{"formula": "InGa2Sn", "sg": "Cmcm", "xc": "r2SCAN", "plasma frequency [eV]": 7.37, "Fermi-surface rms average of vF [×10⁵ m/s]": 10.7, "figure of merit ρ0λ [×10⁻¹⁶ Ω m²]": 10.3, "minimum plasma frequency [eV]": 6.73, "maximum plasma energy ħω_p [eV]": 8.17, "ρ0λ along the best axis [×10⁻¹⁶ Ω m²]": 8.59}
{"formula": "tetragonal Pd₂AuZn₄ intermetallic", "sg": "I4/mmm, #139", "xc": "r2SCAN", "plasma frequency [eV]": 6.00, "Fermi-surface rms average of vF [×10⁵ m/s]": 8.83, "figure of merit ρ0λ [×10⁻¹⁶ Ω m²]": 12.9, "minimum plasma frequency [eV]": 4.75, "maximum plasma energy ħω_p [eV]": 6.53, "ρ0λ along the best axis [×10⁻¹⁶ Ω m²]": 11.2}
{"formula": "SrCuAuGe2", "sg": "I-4m2", "xc": "r2SCAN", "plasma frequency [eV]": 5.70, "Fermi-surface rms average of vF [×10⁵ m/s]": 9.14, "figure of merit ρ0λ [×10⁻¹⁶ Ω m²]": 14.0, "minimum plasma frequency [eV]": 5.14, "maximum plasma energy ħω_p [eV]": 6.69, "ρ0λ along the best axis [×10⁻¹⁶ Ω m²]": 11.0}
{"formula": "monoclinic C4 N3 Zr8", "sg": "C2/m, #12", "xc": "r2SCAN", "plasma frequency [eV]": 3.55, "Fermi-surface rms average of vF [×10⁵ m/s]": 5.17, "figure of merit ρ0λ [×10⁻¹⁶ Ω m²]": 21.9, "minimum plasma frequency [eV]": 3.34, "maximum plasma energy ħω_p [eV]": 3.82, "ρ0λ along the best axis [×10⁻¹⁶ Ω m²]": 19.5}
{"formula": "La4Sb3Se", "sg": "P2/c", "xc": "r2SCAN+rVV10", "plasma frequency [eV]": 3.05, "Fermi-surface rms average of vF [×10⁵ m/s]": 6.38, "figure of merit ρ0λ [×10⁻¹⁶ Ω m²]": 34.4, "minimum plasma frequency [eV]": 2.97, "maximum plasma energy ħω_p [eV]": 3.14, "ρ0λ along the best axis [×10⁻¹⁶ Ω m²]": 32.6}
{"formula": "cubic V (vanadium metal)", "sg": "Im3̄m, #229", "xc": "r2SCAN", "plasma frequency [eV]": 8.26, "Fermi-surface rms average of vF [×10⁵ m/s]": 4.57, "figure of merit ρ0λ [×10⁻¹⁶ Ω m²]": 3.52, "experiment": "plasma energy 5.16 eV (Drude fit by eye to infrared optical constants)"}
{"formula": "tetragonal V₅MnRu₄ intermetallic", "sg": "P4/mmm, #123", "xc": "r2SCAN", "plasma frequency [eV]": 4.69, "Fermi-surface rms average of vF [×10⁵ m/s]": 3.50, "figure of merit ρ0λ [×10⁻¹⁶ Ω m²]": 8.51, "minimum plasma frequency [eV]": 3.53, "maximum plasma energy ħω_p [eV]": 5.17, "ρ0λ along the best axis [×10⁻¹⁶ Ω m²]": 6.98}
{"formula": "orthorhombic Ag2 Al3 Ni1 Sc1 Zr2", "sg": "Amm2, #38", "xc": "r2SCAN", "plasma frequency [eV]": 2.76, "Fermi-surface rms average of vF [×10⁵ m/s]": 2.64, "figure of merit ρ0λ [×10⁻¹⁶ Ω m²]": 19.1, "minimum plasma frequency [eV]": 2.03, "maximum plasma energy ħω_p [eV]": 3.56, "ρ0λ along the best axis [×10⁻¹⁶ Ω m²]": 11.4}